When ErBiW2O9 (erbium bismuth tungsten oxide) (Pnma) is calculated with PBE+D3, the unit-cell edge length a is 32.053 Å, the lattice parameter b is 5.652 Å and the c is 3.939 Å. Measurements on it find a = 32.112, b = 5.64, c = 3.958 Å (293 K, diffraction, on the paper's own axes).